Computed values

## rhombohedral ordered In<sub>0.5</sub>Ga<sub>0.5</sub>Sb (No. 160), Te<sub>Sb</sub> defect (next to 4 In), 25% Te doping
GGA-PBE results
unit-cell parameter a: 4.574 Å
c-axis lattice parameter: 46.19 Å
average nearest-neighbor distance at the 4-coordinate dopant site: 2.975 Å
volume change per atom: 4.804 %

## monoclinic MgSn<sub>2</sub>O<sub>3</sub> (No. 12)
PBE+D3(BJ) results
unit-cell parameter a: 16.32 Å
length of lattice vector b: 5.441 Å
c-axis lattice parameter: 4.666 Å
mass per unit volume: 4.968 g/cm^3
⟨d<sub>NN</sub>⟩: 2.063 Å
angle between the a and c axes of the conventional cell: 91.77 deg

## monoclinic GeSi<sub>2</sub>N<sub>4</sub> (No. 11)
GGA-PBE results
unit-cell parameter a: 7.813 Å
length of lattice vector b: 2.994 Å
c-axis lattice parameter: 7.850 Å
mass per unit volume: 3.846 g/cm^3
⟨d<sub>NN</sub>⟩: 1.763 Å
angle between the a and c axes of the conventional cell: 119.7 deg

## TaAs (P-6m2), C substituting for As, under +1.5% of biaxial strain in the (0001) plane, 5.56% C
GGA-PBE results
unit-cell parameter a: 3.468 Å
c-axis lattice parameter: 3.406 Å
average nearest-neighbor distance at the 6-coordinate dopant site: 2.424 Å
volume change per atom: -1.141 %

## Cs2AgAlCl6 (Fm-3m)
r²SCAN results
unit-cell parameter a: 10.23 Å

## orthorhombic CoNi<sub>3</sub>Si<sub>8</sub> (No. 65)
GGA-PBEsol results
unit-cell parameter a: 7.576 Å
length of lattice vector b: 10.70 Å
c-axis lattice parameter: 3.787 Å

## TiSeS (P-3m1)
PBE+D3(BJ) results
unit-cell parameter a: 3.410 Å
c-axis lattice parameter: 11.40 Å

## hcp elemental cadmium, Mg<sub>Cd</sub> defect, doped at 1 in 36, biaxially strained by +2% in the (0001) plane
GGA-PBE results
unit-cell parameter a: 3.096 Å
c-axis lattice parameter: 5.208 Å
average nearest-neighbor distance at the 12-coordinate dopant site: 3.110 Å
volume change per atom: -0.297 %

## monoclinic ordered Sn<sub>0.75</sub>Ge<sub>0.25</sub>O<sub>2</sub> (No. 3)
GGA-PBEsol results
unit-cell parameter a: 4.650 Å
length of lattice vector b: 5.653 Å
c-axis lattice parameter: 5.140 Å

## sudburyite (palladium monoantimonide), Sn<sub>Sb</sub> defect, 1 of 16 replaced
LDA results
unit-cell parameter a: 4.061 Å
c-axis lattice parameter: 5.525 Å
average nearest-neighbor distance at the 6-coordinate dopant site: 2.725 Å
volume change per atom: -0.303 %

## Sn<sub>2</sub>GeSe<sub>6</sub>, two-dimensional (2D) nanosheet
r²SCAN results
unit-cell parameter a: 3.762 Å
length of lattice vector b: 19.55 Å
⟨d<sub>NN</sub>⟩: 2.634 Å
distance between the outermost atomic planes: 3.200 Å
mean interatomic distance between selenium and its 3 nearest neighbouring atoms: 2.667 Å

## LaIrGe3 (I4mm)
GGA-PBE results
unit-cell parameter a: 4.474 Å
c-axis lattice parameter: 10.17 Å
mass per unit volume: 8.954 g/cm^3
⟨d<sub>NN</sub>⟩: 2.610 Å
min. internuclear distance: 2.420 Å
measured: a = 4.434 Å (single crystal, 300 K, single-crystal X-ray diffraction)

## rhombohedral Sc<sub>5</sub>N<sub>4</sub>P (No. 166), C<sub>N</sub> defect (site 1 of 2), 1 of 16 replaced
GGA-PBE results
unit-cell parameter a: 3.244 Å
c-axis lattice parameter: 42.02 Å
average nearest-neighbor distance at the 6-coordinate dopant site: 2.269 Å
volume change per atom: 0.590 %

## monoclinic ordered MoP<sub>0.5</sub>As<sub>1.5</sub> (No. 8)
GGA-PBEsol results
unit-cell parameter a: 8.907 Å
length of lattice vector b: 3.247 Å
c-axis lattice parameter: 7.628 Å
angle between the a and c axes of the conventional cell: 119.7 deg

## trigonal InAl<sub>2</sub>P<sub>2</sub>As (No. 156)
GGA-PBEsol results
unit-cell parameter a: 4.015 Å
c-axis lattice parameter: 9.829 Å

## orthorhombic HfB<sub>2</sub> (hafnium diboride) (No. 65)
GGA-PBEsol results
unit-cell parameter a: 3.129 Å
length of lattice vector b: 5.422 Å
c-axis lattice parameter: 3.456 Å
mass per unit volume: 11.33 g/cm^3
⟨d<sub>NN</sub>⟩: 2.038 Å
mean interatomic distance between hafnium and its 12 nearest neighbouring atoms: 2.500 Å
measured: HfB2 (P6/mmm): density = 11.2 g/cm³ (ceramic, bulk density)

## Hf2MoSiC4 (P3m1), Ta substituting for Hf (site 1 of 2), 1 in 8
GGA-PBEsol results
unit-cell parameter a: 3.364 Å
c-axis lattice parameter: 10.93 Å
average nearest-neighbor distance at the 4-coordinate dopant site: 2.047 Å
volume change per atom: -0.851 %

## InGa6AlN8 (P-42m)
GGA-PBE results
unit-cell parameter a: 4.595 Å
c-axis lattice parameter: 9.172 Å

## trigonal GaAl<sub>2</sub>PAs<sub>2</sub> (No. 156)
GGA-PBE results
unit-cell parameter a: 4.004 Å
c-axis lattice parameter: 9.795 Å

## YScGaN3 (P3m1)
GGA-PBEsol results
unit-cell parameter a: 3.233 Å
c-axis lattice parameter: 7.689 Å

## orthorhombic ZrMoS<sub>4</sub> (No. 51), Br<sub>S</sub> defect (next to 2 Mo and 1 Zr), 12.5% Br doping
PBE+D3(BJ) results
unit-cell parameter a: 12.08 Å
length of lattice vector b: 3.338 Å
c-axis lattice parameter: 5.860 Å
average nearest-neighbor distance at the 3-coordinate dopant site: 2.662 Å
volume change per atom: 3.308 %

## orthorhombic YSc<sub>3</sub>InN<sub>5</sub> (No. 44)
GGA-PBEsol results
unit-cell parameter a: 3.251 Å
length of lattice vector b: 4.622 Å
c-axis lattice parameter: 16.14 Å
mass per unit volume: 5.596 g/cm^3
⟨d<sub>NN</sub>⟩: 2.254 Å
min. internuclear distance: 2.191 Å

## rhombohedral Cr2Se3 (R-3), Sn substituting for Cr (site 1 of 3), 25% Sn
GGA-PBE results
unit-cell parameter a: 6.612 Å
c-axis lattice parameter: 17.94 Å
average nearest-neighbor distance at the 6-coordinate dopant site: 2.789 Å
volume change per atom: 10.37 %

## BaFe2PAs (I4mm), Sr substituting for Ba, 1 in 5
r²SCAN results
unit-cell parameter a: 3.845 Å
c-axis lattice parameter: 12.41 Å
average nearest-neighbor distance at the 22-coordinate dopant site: 3.629 Å
volume change per atom: -1.299 %